Calculated properties

Within r²SCAN, La3Pd3Ge (Imm2) is found to have a lattice constant a of 4.187 Å, a lattice constant b of 4.348 Å, a lattice constant c of 19.07 Å, a density of 7.734 g/cm³, a mean distance to the nearest neighbour of 2.817 Å and a shortest distance between two atoms of 2.487 Å.
Ti2Pt3Zn2 (R-3m) was studied in r²SCAN, where its lattice constant a equals 4.419 Å, its lattice constant c equals 19.99 Å, its density equals 11.96 g/cm³, its mean distance to the nearest neighbour equals 2.563 Å and its shortest distance between two atoms equals 2.540 Å.
S substituting for O in NiO (R-3m) (1 in 14) was studied in PBEsol, where its lattice constant a equals 2.953 Å, its lattice constant c equals 7.167 Å, its mean distance from the doped site to its 6 nearest neighbours equals 2.170 Å and its change in volume per atom equals 3.182 %.
Sb substituting for Si in Nb5Si3 (P63/mcm) (1 in 12) was studied in r²SCAN, where its lattice constant a equals 7.581 Å, its lattice constant c equals 5.283 Å, its mean distance from the doped site to its 11 nearest neighbours equals 2.891 Å and its change in volume per atom equals 1.686 %.
orthorhombic K3Pt2O4 (Cmcm) was studied in r²SCAN, where its lattice constant a equals 6.052 Å, its lattice constant b equals 9.231 Å and its lattice constant c equals 11.62 Å. In experiments on K3Pt2O4 (Cmcm), a = 6.15, b = 9.26, c = 11.51 Å (diffraction, on the paper's own axes).
monoclinic CaMg8Rh4 (C2/m) was studied in r²SCAN, where its lattice constant a equals 10.79 Å, its lattice constant b equals 9.115 Å and its lattice constant c equals 5.774 Å.
SrAuP (P-6m2) was studied in r²SCAN, where its lattice constant a equals 4.303 Å and its lattice constant c equals 4.350 Å.
The point defect Al_Pb (6-fold site) in red lead (Pb3O4) (site fraction 1/12) was studied in r²SCAN, where its lattice constant a equals 8.748 Å, its lattice constant c equals 6.476 Å, its mean distance from the doped site to its 6 nearest neighbours equals 1.959 Å and its change in volume per atom equals -5.685 %.
Within r²SCAN, the point defect Fe_Co in orthorhombic NbRuCoAg (Pmmm) (site fraction 1/8) is found to have a lattice constant a of 3.628 Å, a lattice constant b of 3.880 Å, a lattice constant c of 4.155 Å, a mean distance from the doped site to its 12 nearest neighbours of 2.759 Å and a change in volume per atom of 0.351 %.
The point defect Sb_Se in tetragonal MgAl2Se4 (I-42m) (site fraction 1/20) was studied in r²SCAN, where its lattice constant a equals 5.479 Å, its lattice constant c equals 11.98 Å, its mean distance from the doped site to its 3 nearest neighbours equals 2.670 Å and its change in volume per atom equals 1.596 %.
The point defect Co_Pt in 1T-PtS2 (doped with 11.1% cobalt) was studied in r2SCAN+rVV10, where its lattice constant a equals 3.539 Å, its lattice constant c equals 4.949 Å, its mean distance from the doped site to its 6 nearest neighbours equals 2.281 Å and its change in volume per atom equals -4.142 %.
The point defect Ni_Ge in alpha-quartz GeO2 (doped with 16.7% nickel) was studied in HSE06, where its lattice constant a equals 5.077 Å, its lattice constant c equals 5.705 Å, its mean distance from the doped site to its 4 nearest neighbours equals 1.782 Å and its change in volume per atom equals 0.611 %.
A (110) film of TiRu (about 9 Å thick) was studied in PBEsol, where its lattice constant a equals 3.046 Å, its lattice constant b equals 4.308 Å, its mean distance to the nearest neighbour equals 2.573 Å and its height between the outermost atoms equals 6.449 Å.
Within r²SCAN, monoclinic GaBPSb (Cm) is found to have a lattice constant a of 19.50 Å, a lattice constant b of 3.765 Å and a lattice constant c of 6.607 Å.
Ra2YOsO6 (I4/mmm) was studied in r²SCAN (remark: not the ground state), where its lattice constant a equals 5.983 Å and its lattice constant c equals 8.460 Å.
Within r²SCAN, Al substituting for Li in ferroelectric LiNbO3 (R3c) (1 in 8) is found to have a lattice constant a of 5.117 Å, a lattice constant c of 13.94 Å, a mean distance from the doped site to its 6 nearest neighbours of 1.926 Å and a change in volume per atom of -0.393 %.